DFT results

When Y2SiO5 (C2/c) is measured, a = 14.406, b = 6.728, c = 10.421 Å (diffraction, on the paper's own axes). We ran PBEsol on X2-Y₂SiO₅ [C2/c, monoclinic] and found that its length of lattice vector a is 14.406 angstrom, its lattice constant b is 6.708 angstrom, its c lattice constant is 10.363 angstrom and its angle β between lattice vectors a and c is 122.22 °.
Measurements on In2Ag2GeSe6 (Cc) find a = 12.692, b = 7.492, c = 12.644 Å (on the paper's own axes). When monoclinic In₂Ag₂GeSe₆ [Cc, monoclinic] is calculated with HSE06, the length of lattice vector a is 12.933 angstrom, the lattice constant b is 7.646 angstrom, the c lattice constant is 12.864 angstrom and the angle β between lattice vectors a and c is 109.16 °.